DFT results

Crystal	Symmetry	Case	Theory	Remark	Highest-frequency Γ mode without LO–TO splitting [cm-1]	measured
monoclinic La2Ag3Zn	Cm, #8	-	PET-OMat-S (machine-learned potential)	without LO-TO splitting	154	-
BeAg2TiS4	I-42m	-	HSE06 hybrid DFT	without LO-TO splitting	486	-
Ti3MoRu2	P4/mmm	-	HSE06 hybrid DFT	without LO-TO splitting	373	-
rhombohedral Ga4AlP3Sb2	R3m, #160	lattice fixed to that of Ga4AlAs3Sb2	PET-MAD-S 1.6 (machine-learned potential)	without LO-TO splitting	424	-
tetragonal CuO	P4_2/mmc, #131	uniaxial [100] strain of -2.4%	r2SCAN meta-GGA	without LO-TO splitting	531	unstrained CuO (monoclinic tenorite, C2/c): highest zone-centre phonon 633.5 cm⁻¹ (powder, in situ Raman)
SiGe	Fmmm	at 3 GPa	Tersoff (force field)	doubtful: it relaxed to a cell whose proportions differ from the given one's by over 8%; without LO-TO splitting	555	Si0.5Ge0.5 (diamond-type random alloy, Fd-3m): highest zone-centre phonon 490 cm⁻¹ (film, 300 K, Raman scattering)
Ir5Ni	P4/mmm	+1% biaxial strain in the (110) plane	r2SCAN meta-GGA	without LO-TO splitting	240	-
CsAlS2	C2/c	+2.4% uniaxial strain along [010]	r2SCAN meta-GGA	without LO-TO splitting	525	-
hexagonal PCl3	P6_3, #173	under 0.5 GPa pressure	HSE06+D3	without LO-TO splitting	516	-
trigonal Mo4Si2CN	P-3m1, #164	-	DFT (PBEsol)	without LO-TO splitting	609	-
rhombohedral Rb2KAu3Bi2	R-3m, #166	-	HSE06 hybrid DFT	without LO-TO splitting	156	-
rhombohedral Mo3N2	R-3m, #166	-	r2SCAN meta-GGA	without LO-TO splitting	582	-